## GeSb2Te4 (GST-124), freestanding sheet, strained +2% along both in-plane axes
DFT-r2SCAN results
energy relative to the unstrained cell: 6.326 meV/atom
mean in-plane stress, positive in tension: 2.202 N/m

## LuLaCO (#160)
SevenNet-0 (machine-learned potential) results
bulk modulus: 112 GPa

## WSSe (P-6m2), +2.4% biaxial strain in the (0001) plane, other dimensions held
PBE+D3(BJ) results
mean distance to the nearest neighbour: 2.478 Å
shortest distance from Se to its first shell of neighbours: 2.537 Å
longest distance from Se to its first shell of neighbours: 2.544 Å

## Sn2Ge3Se2Te3 (Cm)
DFT-PBEsol results
volume: 26.6 Å³ per atom

## ordered Sn0.5Ge0.5O2 (#14), biaxially strained by -0.8% in the (001) plane
DFT-PBEsol results
volume: 9.8 Å³ per atom

## TiMoS4 (P-6m2)
GFN1-xTB (tight binding) results
remark: doubtful: it relaxed to a cell whose proportions differ from the given one's by over 8%
lowest optical phonon at the zone centre (negative if imaginary): 16.44 cm⁻¹

## half-Heusler BiNiEr (#216)
PET-OMat-S (machine-learned potential) results
volume: 22.3 Å³ per atom

## Al2PSb (P3m1), at 3 GPa
DFT-PBEsol results
calculated smallest direct gap: 0.379 eV

## Cs2SeBr6 (cesium hexabromoselenate(IV)) (#225)
WC results
calculated smallest direct gap: 2.051 eV

## In2O3 (diindium trioxide) (#60)
SevenNet-0 (machine-learned potential) results
energy relative to the Pnma structure: -159.6 meV/atom

## Hf2ZrTiO8 (P2/m)
DFT-PBEsol results
volume: 11.9 Å³ per atom

## AlGaCu2Se4 (#82), ε_[100] = +1.5%, uniaxial
DFT-PBEsol results
mean electron mass: 0.07 electron masses

## ordered AlP0.2Sb0.8 (#160)
PET-OMAD-S (machine-learned potential) results
remark: without LO-TO splitting
top optical phonon: 412 cm⁻¹

## SnSb2Se2Te2 (#160), ε_[1-100] = +3%, uniaxial
DFT (LDA) results
energy relative to the unstrained cell: 4.678 meV/atom
uniaxial stress, positive in tension: 1.780 GPa

## SnGeSi (#44), biaxially strained by -1.6% in the (100) plane
CHGNet 0.3.0 (machine-learned potential) results
remark: doubtful: it relaxed to a cell whose proportions differ from the given one's by over 8%
volume: 26.2 Å³ per atom

## Se (elemental selenium) (#152)
DFT-PBEsol results
volume: 24.1 Å³ per atom
measured: volume = 27.10 Å³/atom (diffraction)

## B20 cobalt monogermanide
DFT (LDA) results
volume: 11.6 Å³ per atom

## VTi5O10 (#38)
DFT (LDA) results
calculated band gap: 0.00 eV

## Sr2BiNbO6 (I4/m)
DFT-PBEsol results
lattice constant a: 5.845 Å
lattice constant c: 8.553 Å
density: 6.515 g/cm³
mean distance to the nearest neighbour: 2.137 Å
shortest distance from Sr to its first shell of neighbours: 2.590 Å
longest distance from Sr to its first shell of neighbours: 2.590 Å

## ordered In0.25Al0.75As (#38), biaxially strained by -1% in the (010) plane
DFT-PBEsol results
volume: 23.8 Å³ per atom

## NiIr11 (#187)
PET-OMat-S (machine-learned potential) results
elastic constant C44: 75.26 GPa

## SnZr3Ba4O12 (#123), biaxially strained by -2% in the (001) plane
rigid-ion Morse (force field) results
remark: without LO-TO splitting
top optical phonon: 949 cm⁻¹

## GeTiO4 (#113), biaxially strained by -0.8% in the (001) plane
DFT-PBE results
lattice constant a: 4.515 Å
lattice constant c: 5.964 Å
density: 5.040 g/cm³
mean distance to the nearest neighbour: 1.923 Å
shortest distance from O to its first shell of neighbours: 1.911 Å
longest distance from O to its first shell of neighbours: 1.969 Å

## Ti2CaBaO6 (#38)
DFT-PBEsol results
volume: 12.1 Å³ per atom

## MnFeNi6 (P4/mmm), -2% biaxial strain in the (001) plane
DFT-PBEsol results
net moment: 1.18 μB per atom

## Al2Ta5C3 (#166), biaxially strained by -1% in the (0001) plane
MACE-MPA-0 (machine-learned potential) results
energy relative to the unstrained cell: 4.020 meV/atom
mean in-plane stress, positive in tension: -4.802 GPa

## layered lithium niobite, biaxially strained by +1% in the (0001) plane
MACE-MPA-0 (machine-learned potential) results
energy relative to the unstrained cell: 2.880 meV/atom
mean in-plane stress, positive in tension: 4.503 GPa

## NiLi4F7 (#216)
DFT-PBE results
remark: doubtful
volume: 11.9 Å³ per atom

## MnCoNi6 (Pmm2), +1% uniaxial strain along [010]
MACE-MPA-0 (machine-learned potential) results
volume: 11.2 Å³ per atom

## ordered Ga0.5Al0.5Sb (#160)
DFT (LDA) results
remark: doubtful: the gap is so narrow that the bands may be crossed or inverted
calculated smallest direct gap: 0.043 eV

## La2NiZnSb4 (P-4m2), at 4 GPa
DFT-PBE results
volume: 24.1 Å³ per atom

## InSc2YN4 (#25), biaxially strained by +0.8% in the (001) plane
DFT-PBEsol results
energy relative to the unstrained cell: 1.977 meV/atom
mean in-plane stress, positive in tension: 3.127 GPa